Computed values

* Mn2TeO6 [P2, #3]: r2SCAN+U D_calc 5.20 g cm⁻³, decomposition energy ΔEd (compound minus competing phases) 101 meV atom⁻¹; vs observed: Mn2TeO6 (trirutile, P42/mnm): density 5.72 g/cm³ (powder, X-ray density)
* caesium tetrachloropalladate(II) [P4/mmm, #123]: HSEsol calculated minimum vertical gap between the valence and conduction bands 3.45 eV, D_calc 3.36 g cm⁻³, decomposition energy ΔEd (compound minus competing phases) -43 meV atom⁻¹; vs observed: density 3.39 g/cm³ (tetragonal)
* Ca3Mn2Ni7 [R3m, #160]: r2SCAN E_f -0.12 eV atom⁻¹
* Li2CuMn3O8 [Cm, #8]: r2SCAN E_f -1.91 eV atom⁻¹
* CuBe2AlSe4 [I-4, #82]: HSE06 calculated minimum vertical gap between the valence and conduction bands 3.01 eV
* LuHfRu6B [F-43m, #216]: r2SCAN E_f -0.29 eV atom⁻¹
* K5Ag3F12 [C2/m]: r2SCAN largest atom-resolved magnetic moment 0.81 μB, Js 0.00 T, min(E_non-FM) − EFM -58 meV per magnetic atom
* Fe3O5 [P-1, #2]: r2SCAN+U E_f -1.51 eV atom⁻¹
* LuNi4Si [Cmmm]: r2SCAN E_f -0.60 eV atom⁻¹
* NaNO3 [P63/m]: r2SCAN V/N 12.9 Å^3/atom; vs observed: NaNO3 (R-3c): volume 12.48 Å³/atom (293 K, diffraction)
* chalcopyrite-type silver iron disulfide: r2SCAN linear response, Monte Carlo AFM transition temperature T_N from linear-response Jij 860 K
* chromium germanium tritelluride [R-3, #148]: HSE06 calculated minimum vertical gap between the valence and conduction bands 1.34 eV
* half-Heusler MnAuSn: r2SCAN D_calc 9.64 g cm⁻³, decomposition energy ΔEd (compound minus competing phases) -28 meV atom⁻¹, cohesive energy Ec 3.56 eV atom⁻¹, density of states at the Fermi level 0.28 per eV per atom
* Ba3Si4B4O17 [P-1, #2]: r2SCAN V/N 12.3 Å^3/atom
* NaMoF4 [C2/c, #15]: HSE06 magnetic moment per atom 0.00 Bohr magnetons per atom
* Mg3CdS4 [Pmn21, #31]: HSE06 calculated band gap 3.86 eV
* SnS2O7 [C2, #5]: PBE D_calc 2.76 g cm⁻³, decomposition energy ΔEd (compound minus competing phases) 46 meV atom⁻¹, cohesive energy Ec 4.35 eV atom⁻¹
* NiPdHg4 [P4/mmm, #123]: r2SCAN D_calc 12.87 g cm⁻³, decomposition energy ΔEd (compound minus competing phases) 56 meV atom⁻¹, cohesive energy Ec 1.82 eV atom⁻¹, density of states at the Fermi level 0.51 per eV per atom
* Ti2B2C [R-3m, #166], pair: B C: PET-MAD scaled to r2SCAN, in a cluster expansion on structures that the potential relaxed and DFT didn't antisite fraction at 1000 K (MLIP cluster expansion scaled to DFT) 0.0 %, ordering energy from an MLIP-based cluster expansion, scaled to DFT 355 meV atom⁻¹
* RbSbCl6 [P42/mcm]: PBE calculated band gap 1.70 eV
* Cu2CoSnSe4 [I-42m]: r2SCAN+rVV10 E_f -0.33 eV atom⁻¹
* Re4Os3B3 [P63mc, #186]: r2SCAN E_f -0.10 eV atom⁻¹
* manganese(II) orthophosphate [Cmce, #64]: r2SCAN+U magnetic moment per atom 0.00 Bohr magnetons per atom
* LiSr2AuP2 [P-6m2, #187]: HSE06 with spin-orbit coupling calculated band gap 0.33 eV